First-principles data

We ran DFT (PBEsol) on the LiCaMg2 (110) surface (#123) (10.2 Å thick film) (remark: doubtful: it includes the strain energy of another functional's geometry) and found that its surface energy is 0.62 J/m². We ran PW91 on a neutral germanium monovacancy (VGe) (6-fold site) in ordered Pt2Ge1.5Si1.5 (#187) (30-atom supercell, elemental reference states) (remark: doubtful: it includes the strain energy of another functional's geometry) and found that its formation energy is 1.18 eV. We ran hybrid DFT (HSE06) on Sc2InN3 (#139) and found that its calculated widest gap near the Fermi level is 1.613 eV and its calculated gap between filled and empty levels is 1.613 eV. When the α-CdSO4 (100) surface (6.6 Å thick film) is calculated with hybrid DFT (HSE06), the calculated band gap is 4.70 eV. We ran DFT (PBEsol) on gamma-TiFeH2 (#65) (remark: doubtful) and found that its lattice constant a is 6.039 Å, its lattice constant b is 6.917 Å and its lattice constant c is 2.756 Å. When the (001) surface of InGaAlN3 (P21) (9.8 Å film) is calculated with PBEsol+D3(BJ), the calculated smallest direct gap is 1.628 eV. We ran DFT (PBEsol) on CaF2-type PtAl2 and found that its formation energy is -0.86 eV per atom. In the lab, it shows a formation enthalpy of -252 kJ/mol (quoted from the de Boer and Pretorius compilations). When substitutional titanium on the tantalum site (TiTa) in ordered Ta0.5Nb0.5As (#44) (11.1% Ti-doped, +0.5% (001) epitaxial strain ({001} in tetragonal indexing)) is calculated with DFT (PBEsol), the calculated gap between filled and empty levels is 0.000 eV. We ran DFT-LDA on the ordered Sc0.5In0.5N (100) surface (#12) (20.4 Å thick film) and found that its ionization potential is 4.43 eV. We ran PET-MAD-S 1.6 (machine-learned potential) on GaAl5As6 (Pmm2) and found that its volume is 22.9 Å³ per atom. When the Mg3STe2 (11-20) surface (#156) (10.9 Å thick film) is calculated with DFT (PBEsol), the calculated smallest direct gap is 2.262 eV. We ran DFT (PBEsol) on the CuAu2 (001) surface (#15) (11.4 Å thick film) and found that its calculated band gap is 0.00 eV.